Simulation summary

Experiment gives BaMoO4 (I41/a) a highest zone-centre phonon of 892 cm⁻¹ (spontaneous Raman). DFT-PBEsol gives tetragonal barium molybdate [I41/amd] (remark: without LO-TO splitting) a highest zone-center phonon of 905 cm-1.

DFT-HSE06 gives tetragonal VW2Zr [P4/mmm] (fixed NbVW2 cell) (remark: without LO-TO splitting) a highest zone-center phonon of 336 cm-1.

DFT-PBEsol predicts that monoclinic RaS2 [C2/c] (under biaxial strain of +1.6% in the (001) plane, other dimensions fixed) (remark: without LO-TO splitting) has a highest zone-center phonon of 456 cm-1.

DFT-PBEsol gives tetragonal Cd2CuInS4 [I-42m] (remark: without LO-TO splitting) a highest zone-center phonon of 304 cm-1.

PET-OMAD-S (machine-learned potential) gives cubic BiCu4Pd [F-43m] (fixed PdCu4Sb cell) (remark: without LO-TO splitting) a highest zone-center phonon of 328 cm-1.

r²SCAN+D3(BJ) predicts that Y3N2 [R-3m] (remark: without LO-TO splitting) has a highest zone-center phonon of 453 cm-1.

PET-OMat-S (machine-learned potential) gives rhombohedral PbPt3Sn2 [R32] (remark: without LO-TO splitting) a highest zone-center phonon of 171 cm-1.

DFT-HSE06 predicts that orthorhombic AuB2Ir2Sc [Cmmm] (remark: without LO-TO splitting) has a highest zone-center phonon of 652 cm-1.

PET-OMat-S (machine-learned potential) gives LaAlSn [P-6m2] (remark: without LO-TO splitting) a highest zone-center phonon of 302 cm-1.

DFT-r2SCAN predicts that trigonal CdCrF6Ga [P312] (remark: without LO-TO splitting) has a highest zone-center phonon of 504 cm-1.

HISS predicts that rhombohedral F6ScTl [R-3] (remark: without LO-TO splitting) has a highest zone-center phonon of 637 cm-1.

DFT-PBEsol gives tetragonal AlGa2N3 [I-4m2] (-1.6% axial strain in the [110] direction) (remark: without LO-TO splitting) a highest zone-center phonon of 740 cm-1.

DFT-PBEsol predicts that tetragonal CdLaMg4 [P4/mmm] (remark: without LO-TO splitting) has a highest zone-center phonon of 230 cm-1.

PBEsol+D3(BJ) gives KGeO6I [P312] (remark: without LO-TO splitting) a highest zone-center phonon of 697 cm-1.

Measurements on InSb (zinc blende, F-43m) find a highest zone-centre phonon of 180 cm⁻¹ (Raman spectroscopy). PET-OMAD-S (machine-learned potential) gives tetragonal indium antimonide [P42/mnm] (remark: without LO-TO splitting) a highest zone-center phonon of 186 cm-1.

DFT-PBEsol gives orthorhombic titanium diselenide [Pbcn] (remark: without LO-TO splitting) a highest zone-center phonon of 323 cm-1.

Experiment gives FeS2 (Pnnm) a highest zone-centre phonon of 455 cm⁻¹ (Raman scattering). DFT-PBEsol predicts that marcasite iron disulfide [Pnnm] (remark: without LO-TO splitting) has a highest zone-center phonon of 481 cm-1.

DFT-r2SCAN predicts that cubic CdCl6Rb2Sr [Fm-3m] (remark: without LO-TO splitting) has a highest zone-center phonon of 292 cm-1.

r²SCAN+D3(BJ) gives cubic Mg2S4Si [Fd-3m] (remark: without LO-TO splitting) a highest zone-center phonon of 479 cm-1.

DFT-HSE06 predicts that rhombohedral GaLaPd2 [R-3m] (remark: without LO-TO splitting) has a highest zone-center phonon of 185 cm-1.

DFT-r2SCAN gives tetragonal BaCu2Mg2 [I4/mmm] (remark: without LO-TO splitting) a highest zone-center phonon of 244 cm-1.

DFT-PBEsol gives rhombohedral As4In5Sb [R3m] (pressure: 1 GPa) (remark: without LO-TO splitting) a highest zone-center phonon of 221 cm-1.

DFT-r2SCAN predicts that hexagonal CuO2Rh [P63/mmc] (remark: without LO-TO splitting) has a highest zone-center phonon of 704 cm-1.

r²SCAN+D3(BJ) predicts that hexagonal vanadium ditelluride [P63mc] (remark: without LO-TO splitting) has a highest zone-center phonon of 267 cm-1.

SevenNet-0 (machine-learned potential) gives cubic CuSnTa6 [Pm-3] (remark: without LO-TO splitting) a highest zone-center phonon of 190 cm-1.

DFT-r2SCAN predicts that rock-salt hafnium nitride [Fm-3m] (remark: without LO-TO splitting) has a highest zone-center phonon of 493 cm-1.

DFT-PBEsol predicts that orthorhombic B2FeMn [Amm2] (+4.5% (001) biaxial strain) (remark: without LO-TO splitting) has a highest zone-center phonon of 678 cm-1.

PET-OMat-S (machine-learned potential) predicts that trigonal AgPd2Sn2 [P3m1] (remark: without LO-TO splitting) has a highest zone-center phonon of 188 cm-1.

PET-OMAD-S (machine-learned potential) predicts that trigonal BaCaSi2Zn2 [P-3m1] (remark: without LO-TO splitting) has a highest zone-center phonon of 297 cm-1.

DFT-r2SCAN predicts that Sn3PbSi2 [Imm2] (+3.6% biaxial strain in the (100) plane) (remark: without LO-TO splitting) has a highest zone-center phonon of 309 cm-1.

DFT-HSE06 predicts that BaRh2In [R-3m] (remark: without LO-TO splitting) has a highest zone-center phonon of 206 cm-1.

rVV10 predicts that TaNbCSe2 [P3m1] (remark: without LO-TO splitting) has a highest zone-center phonon of 550 cm-1.